Calculated properties

Within HSEsol, Sn3Zr5 in P63/mcm is found to have a ΔHf of -0.71 eV per atom. Experimentally, it has a formation enthalpy of -569.6 kJ/mol (direct synthesis calorimetry).
Within LDA, Ga3Pr3Ge2O10S3 in P-62c is found to have a cell parameter a of 9.947 Å and a length of lattice vector c of 7.308 Å.
Within HSE, delafossite LaCuO2 in R-3m is found to have a computed bandgap energy of 3.91 eV.
Within revPBE, tolbachite (CuCl2) in C2/m is found to have a Cu spin moment of 0.48 μB. Measurements on it find an ordered moment of 0.5 μB (for Cu, at 2 K, by neutron diffraction, on a powder).
Within LDA, calcite CaCO3 in R-3c (remark: of the electrons alone, at long wavelengths) is found to have a refractive index (RI) of 1.69 and a refractive index anisotropy (Δn) of 0.194. In the lab, it shows a refractive index of 1.6 (calcite, at 589 nm, single value) and a size of the birefringence of 0.172 (chalk pigment).
Within revPBE+D3, EuO in Fm-3m is found to have a ΔHf of -2.87 eV per atom. Measurements on it find a formation enthalpy of -589.9 kJ/mol (cubic, 298 K).
Within HSEsol, alpha-BeCl2 in Ibam is found to have a computed smallest direct gap of 7.90 eV.
Within r2SCANh, B2 RhAl in Pm-3m is found to have a volume per atom of 13.1 Å³/atom.
SrHfO3 in Pnma was studied in MS2, where its cell parameter a equals 5.787 Å, its b-axis length equals 8.149 Å and its length of lattice vector c equals 5.757 Å. When it is measured, a = 4.069 Å (perovskite, pseudocubic cell, on the paper's own axes).
Within B3LYP, ScSI in Pmmn (remark: it relaxed far from the starting structure) is found to have a computed smallest direct gap of 3.29 eV.
Within r2SCAN+rVV10, monoclinic NbLaO4 is found to have a ΔHf of -3.47 eV per atom.
Within GGA-PBEsol, fluorite UO2 is found to have a cell parameter a of 5.352 Å. In the lab, it shows a = 5.47 Å (cubic).
Within HSE06+D3, Magnéli phase V5O9 in P-1 is found to have a V spin moment of 1.50 μB.
Si was studied in r²SCAN, where its B0 equals 97 GPa. In the lab, it shows a bulk modulus of 99 GPa (diamond).
Within r2SCAN0, AlB2-type TaB2 is found to have a B0 of 336 GPa. Measurements on it find a bulk modulus of 336.3 GPa (AlB2-type hexagonal, powder, equation of state from high-pressure X-ray diffraction).
rhombohedral B4C was studied in r²SCAN, where its elastic tensor component C33 equals 547 GPa, its elastic tensor component C44 equals 155 GPa and its elastic tensor component C66 equals 205 GPa.
MnPSe3 in R-3 was studied in GGA-PBEsol, where its Mn spin moment equals 4.08 μB. In the lab, it shows an ordered moment of 4.666 μB (layered rhombohedral, powder, for Mn, 15 K, neutron magnetic PDF).
zircon-type VGdO4 was studied in r²SCAN, where its elastic tensor component C66 equals 14.6 GPa.
monoclinic CsH2PO4 in P21/m was studied in HSE06+D3, where its computed smallest direct gap equals 7.34 eV.
Within optB88-vdW, tetragonal CsO2 in I4/mmm is found to have an O spin moment of 0.33 μB.
Within r2SCAN+rVV10, CdEuGeSe4 in Ama2 is found to have a cell parameter a of 10.652 Å, a b-axis length of 10.514 Å and a length of lattice vector c of 6.694 Å. Experiment gives CdEuGeSe4 (Ama2) a = 10.752, b = 10.627, c = 6.674 Å (293 K, X-ray diffraction, on the paper's own axes).
Within PBE+D3, Re2P in Pnma is found to have an elastic tensor component C33 of 538 GPa, an elastic tensor component C44 of 230 GPa and an elastic tensor component C66 of 187 GPa.
rock salt CsF (using the r²SCAN-relaxed structure) was studied in QSGW, where its computed smallest direct gap equals 11.65 eV.
cubic Laves phase Ir2Gd was studied in GGA-PBE, where its Gd spin moment equals 6.98 μB.